| crystal | symmetry | system | measured | functional | remark | result |
|---|---|---|---|---|---|---|
| Hf2S3Te | P3m1 | - | - | r2SCAN+rVV10 | - | atomic volume 24.6 A^3/atom |
| yttrium disilicide | P6/mmm | - | volume = 17.71 Å³/atom (diffraction) | hybrid DFT (HSE06) | - | atomic volume 18.8 A^3/atom |
| Fe2Ru2V3 | C2/m | parallel spin alignment | - | rVV10 | - | maximum local spin moment 1.859 μB |
| MoAg2LiO3F3 | R3 | - | - | hybrid DFT (HSE06) | - | density ρ 5.189 g/cm³; mean distance to the closest neighbouring atom 1.977 Å; length of lattice vector a 5.381 Å; lattice parameter c 16.22 Å; average distance from the Ag site to its 6 nearest neighbors 2.485 Å |
| BiBr3 | P21/c | -1% uniaxial strain along [010] | - | rev-vdW-DF2 | - | electron effective mass m* 0.59 m_e |
| PbCdSnS3 | P3m1 | - | - | hybrid DFT (HSE06) | - | computed E_gap 0.93 eV |
| Ca2Si3O8 | C2/m | - | - | hybrid DFT (HSE06) | - | atomic volume 10.4 A^3/atom |
| HfZnLaAs3 | P2_1/m | +2.4% [001] uniaxial strain | - | DFT (r2SCAN) | - | average DOS within approximately ±0.4 eV of the Fermi level 0.109 states/eV per atom; ΔE vs. the undeformed cell 3.305 meV atom⁻¹; tension-positive uniaxial stress 1.762 GPa |
| SnIn3Co2Cu2 | Pmm2 | cell parameters taken from Cu2Au2In3Sn | - | DFT (r2SCAN) | - | spin polarization near the Fermi level -38.09 %; maximum local spin moment 1.782 μB |
| MnCo4AgSe8 | F-43m | - | - | DFT-PBEsol | - | heat of formation -0.32 eV per atom |
| Co2VSi3 | R3m | +1.5% uniaxial deformation along [0001], cell otherwise fixed | - | DFT (r2SCAN) | - | average DOS within approximately ±0.2 eV of the Fermi level 0.379 states/eV per atom |
| Sn2GaAu2 | Cmc2_1 | -2.4% [010] uniaxial strain | - | HSE12s | - | average DOS within approximately ±0.2 eV of the Fermi level 0.222 states/eV per atom; ΔE vs. the undeformed cell 2.745 meV atom⁻¹; tension-positive uniaxial stress -1.519 GPa |
| CrAgBaTe3 | P2_1/m | moments aligned ferromagnetically | - | rSCAN | doubtful: the gap is so narrow that the bands may be crossed or inverted | computed E_gap 0.10 eV |
| Al5N3PSb | R3m | - | - | OFR2 | doubtful: it includes the strain energy of another functional's geometry | heat of formation -0.78 eV per atom |
| Rb2K2CdBi2 | R-3m | - | - | SevenNet-l3i5 (machine-learned potential) | - | G_Hill 3.79 GPa; E_Hill 9.98 GPa; C11 16.32 GPa; C12 5.80 GPa; C13 5.61 GPa; C33 15.00 GPa |
| Bi2HfBaO8 | C2/m | - | - | DFT (LDA) | - | electron effective mass m* 0.29 m_e |
| L10 IrV | P4/mmm | - | - | MACE-MPA-0 (machine-learned potential) | - | C44 111.5 GPa; Poisson's ratio (Voigt–Reuss–Hill average) 0.306; longitudinal sound velocity v_l (polycrystalline) 5.348 km/s; transverse wave speed c_T in a polycrystalline solid 2.828 km/s; Debye temperature Θ_D from the average sound velocity 392.2 K |
| MoCa2SeO8 | I-4 | applied [110]–[001] shear of +1.8% | - | DD-RSH-CAM | - | computed smallest direct gap 7.270 eV |
| Ir2Nb3Ti3 | Pmm2 | - | - | DFT (r2SCAN) | - | lattice parameter c 5.049 Å; density ρ 10.28 g/cm³; mean distance to the closest neighbouring atom 2.602 Å |
| gallium tantalate | C2/m | - | GaTaO4 (P2/c): band gap = 4.61 eV (powder, diffuse reflectance) | hybrid DFT (HSE06) | - | computed E_gap 5.74 eV |
| Co3MoSi4 | R3 | - | - | WC | - | average DOS within approximately ±0.2 eV of the Fermi level 0.749 states/eV per atom |
| GaAlMg4O7 | P6_3/mmc | - | - | DFT-PBEsol | - | heat of formation -2.58 eV per atom |
| PdFeB2 | Imma | non-spin-polarized | - | DFT (LDA) | - | average DOS within approximately ±0.4 eV of the Fermi level 0.679 states/eV per atom |
| ZnCoRhTa | F-43m | +2.4% equibiaxial strain in (110) | - | PET-OMat-S (machine-learned potential) | - | atomic volume 14.4 A^3/atom |